With GGA-PBEsol, we obtain for macedonite (PbTiO<sub>3</sub>) (biaxial ε<sub>∥</sub> = +0.8%, (110) plane) a cell length a of 3.869 Å, a crystallographic density D<sub>x</sub> of 7.833 g cm⁻³, an average nearest-neighbour interatomic distance of 1.991 Å, a shortest O nearest-neighbour distance of 1.758 Å, a d<sub>max</sub> from O to its first coordination shell of 1.973 Å and a (110) out-of-plane strain of -0.409 %. As measured, unstrained PbTiO3 (P4mm) has a density of 7.9 g/cm³ (single crystal). As measured, unstrained PbTiO3 (tetragonal perovskite, P4mm) has a = 3.904, c = 4.152 Å (300 K).